Li₃B in Fm-3m was studied in GGA-PBE, where its formation energy equals 0.36 eV/atom.
Within GGA-PBEsol, Zr₄CoNi₅Sn₄ in P-42m is found to have a magnetic moment of 0.00 μB/atom.
CaYB8 in Cmmm was studied in GGA-PBE, where its volume equals 10.3 Å³/atom.
AgTiF₅ in C2 was studied in r²SCAN, where its formation energy equals -2.94 eV/atom.
LiLaMn₂O₆ in R32 was studied in r²SCAN, where its calculated least direct gap equals 1.44 eV.
SrRh₂Cu₃ in P6/mmm was studied in r²SCAN, where its formation energy equals -0.06 eV/atom.
K2NiF4-type La₂NiO₄ was studied in r²SCAN linear response, Monte Carlo, where its Néel temperature by linear response equals 264 K. Experimentally, La2NiO4 (Cmce) has a Néel temperature of 320 K (roughly, in a field of 1 T, by SQUID magnetometry, on a single crystal).
AcAsTe in Pnma was studied in GGA-PBE, where its volume equals 31.5 Å³/atom.
Within r²SCAN, LiAgMnTe₂ in P-42m is found to have a density of 5.25 g/cm³ and a cohesive energy of 2.97 eV/atom.
SbSeOF₇ in P1 was studied in r²SCAN+D3, where its magnetic moment equals 0.00 μB/atom.
Within HSE, double perovskite Sr₂MgOsO₆ is found to have a calculated band gap of 0.96 eV.
Within r²SCAN, Al2RuSe4 in Imma (no spin) is found to have a density of 5.41 g/cm³ and a cohesive energy of 4.11 eV/atom.